Computed values

compound; space group; system; method; remark; result; experimental value
Al2Fe2Ge; C2/m; -; r²SCAN; -; "largest local moment 2.09 μB; net magnetization 0.00 T; magnitude of the spin polarization at the Fermi level 0.00 %; magnetic energy difference ΔE = E_other − EFM (lowest-energy other order) -44 meV per magnetic atom"; -
LiAlSnTa2WO12; P-421m; -; r²SCAN; -; "G 85 GPa; modulus of elasticity in tension 217 GPa"; -
Ca2TiSiO6; P21/c; -; HSE; -; computed VBM–CBM gap 4.42 eV; -
CrN2Ta; P6_3/mmc; -; r²SCAN; -; formation enthalpy -1.08 eV/atom; -
Co3MnSi6; P-3m1; -; r²SCAN; -; "G 105 GPa; modulus of elasticity in tension 272 GPa"; -
Au2ReTa2(001); I4/mmm; -; r2SCAN+rVV10; -; work function φ 5.27 eV; -
Pt9Rh3Y4; R-3; -; r²SCAN; -; formation enthalpy -0.92 eV/atom; -
AlC2KN4(113); P-4n2; -; r²SCAN; perhaps lowered by a distortion; E_surf 0.54 J/m^2; -
CsDySe2; R-3m; -; mBJ; 4f levels left out; computed TB-mBJ direct–fundamental bandgap difference ΔEg 0.64 eV; -
CuLaSe3Sr; Pnma; -; r²SCAN; -; "G 30 GPa; modulus of elasticity in tension 77 GPa"; -
As4Ir2SnTe; Pnnm; -; r²SCAN; -; B0 121 GPa; -
Lu8O11; Cc; -; GGA-PBEsol; -; net spin moment 0.00 μB/atom; -
S17Zn16; C2; -; HSE; -; "computed smallest valence-to-conduction band separation at the same k-point 2.73 eV; calculated density 3.98 g/cm3; energy relative to competing phases 67 meV atom⁻¹"; -
Gd3I3KNO2; Fmmm; -; an estimate of Ce³⁺'s light (PBEsol ΔSCF and a learned potential's force constants); -; "predicted Stokes shift ΔS of the Ce³⁺ activator 0.36 eV; predicted full width at half maximum of each of the two Ce³⁺ emission sub-bands at 300 K 264 meV"; -
CaGe2O5; Pbca; -; r²SCAN; -; B0 127 GPa; -
Al2Rb3Si2; I4/mmm; -; r2SCAN+rVV10; -; formation enthalpy -0.07 eV/atom; -
RbScTe2; I4/mcm; -; r2SCAN+rVV10; -; "calculated density 4.34 g/cm3; energy relative to competing phases 135 meV atom⁻¹; E_coh 3.83 eV/atom"; -
lead sulphide (PbS); P-6m2; -; r²SCAN; -; net spin moment 0.00 μB/atom; -
Mg3S4V; Cmmm; -; HSE; -; computed smallest valence-to-conduction band separation at the same k-point 3.06 eV; -
La2AcNi6B6C3; I4/mmm; -; r²SCAN; -; "G 69 GPa; modulus of elasticity in tension 182 GPa"; -
GdGe15O48Ti16; P1; -; r2SCAN+U+rVV10; the magnetic order is undecided; net spin moment 0.07 μB/atom; -
C6Pa2Ta3U; P6_3/mcm; -; r²SCAN; -; "largest local moment 1.02 μB; net magnetization 0.09 T; magnitude of the spin polarization at the Fermi level 50 %; magnetic energy difference ΔE = E_other − EFM (lowest-energy other order) 17 meV per magnetic atom"; -
LiAgAu2Ti2O6; Cmcm; -; r²SCAN; -; net spin moment 0.00 μB/atom; -
SSeTi(0001); P-3m1; -; r2SCAN+rVV10; -; E_surf 0.17 J/m^2; -
Ba3HN2O2P; Pnma; -; r²SCAN; -; volume 17.1 Å3/atom; -
Br6Li2Pa; Pnnm; -; r2SCAN+rVV10; the magnetic order is undecided; net spin moment 0.11 μB/atom; -
Al2Se2Te; Cc; -; HSE; -; "computed smallest valence-to-conduction band separation at the same k-point 1.94 eV; computed Eg (with SOC) 1.84 eV"; -
Nb5Se4(001); I4/m; slab: large; r²SCAN; -; hydrogen adsorption energy calculated with the r²SCAN functional -1.22 eV; -
ordered CdSn0.5Ge0.5As2; I-4; -; r2SCAN+rVV10; -; volume 26.4 Å3/atom; -
Ga2S3; C2/m; -; r²SCAN; -; computed smallest valence-to-conduction band separation at the same k-point 1.03 eV; Ga2S3 (Cc): band gap = 2.8 eV
Ti4Mn3Fe3Ni2; P-6m2; -; r²SCAN; -; "largest local moment 3.03 μB; net magnetization 0.88 T; magnitude of the spin polarization at the Fermi level 38 %"; -
C6CsO6Ti9; C2/m; -; r²SCAN; -; net spin moment 0.00 μB/atom; -